{"formula": "Mg2Zn4Se3Te3", "sg": "P3m1", "xc": "PBEsol", "a-axis lattice constant [angstrom]": 4.195, "c-axis length [angstrom]": 20.85, "crystallographic density Dx [g/cm^3]": 4.859, "mean nearest-neighbour distance [angstrom]": 2.529}
{"formula": "Ag3NaS2", "sg": "Ibam", "xc": "PBEsol", "E_f [eV per atom]": -0.30}
{"formula": "dimolybdenum carbide", "sg": "Fd-3m", "xc": "PBEsol", "crystallographic density Dx [g/cm^3]": 9.307, "mean nearest-neighbour distance [angstrom]": 2.108, "a-axis lattice constant [angstrom]": 8.350, "average nearest-neighbor distance at the 3-coordinate Mo site [angstrom]": 2.108, "measured": "Mo2C (phase not stated): density = 9.18 g/cm³ (directly measured density)"}
{"formula": "Cu2AlGaO4", "sg": "Imm2", "case": "-0.5% biaxial strain parallel to (001)", "xc": "PBEsol", "strain energy per atom [meV/atom]": 0.818, "average in-plane stress (tensile positive) [GPa]": -2.236}
{"formula": "yttrium orthoferrite", "sg": "P63/mmc", "case": "spin-polarized, FM", "xc": "PBEsol", "atomic volume [Å³ per atom]": 12.2, "measured": "YFeO3 (Pnma): volume = 11.19 Å³/atom (diffraction)"}
{"formula": "Mn3Ni3Ge2", "sg": "Amm2", "xc": "vdW-DF-cx", "magnetization M [μ_B/atom]": 0.79}
{"formula": "PbMgSe2", "sg": "P3m1", "xc": "HSE06@PBE", "calculated band gap [eV]": 1.31}
{"formula": "In2Al5AsSb4P2", "sg": "Cm", "case": "-1% uniaxial strain along [100]", "xc": "PBEsol", "harmonic mean of the directional hole effective masses [m₀]": 0.276, "strain energy per atom [meV/atom]": 0.474, "stress along the uniaxial loading direction (positive for tension) [GPa]": -0.563}
{"formula": "Hg2AsCl", "sg": "P3m1", "xc": "SevenNet-0 (machine-learned potential)", "softest optical mode frequency at q = 0 (negative if unstable) [cm⁻¹]": -70.68}
{"formula": "pyrargyrite silver thioantimonite", "sg": "R3c", "case": "+1.2% biaxial strain parallel to (0001)", "xc": "LDA", "remark": "doubtful: the gap is so narrow that the bands may be inverted", "electron effective mass m* [m₀]": 0.43}
{"formula": "Fe2PtNi5", "sg": "Pmm2", "case": "uniaxial strain ∥ [001]: +3%, transverse dimensions constant", "xc": "EAM (force field)", "strain energy per atom [meV/atom]": 6.297, "stress along the uniaxial loading direction (positive for tension) [GPa]": 5.818}
{"formula": "InGa2ScN4", "sg": "P3m1", "case": "uniaxial strain ∥ [0001]: -0.5%", "xc": "PBEsol", "remark": "without LO-TO splitting", "maximum zone-center phonon frequency (no LO-TO splitting) [cm⁻¹]": 680}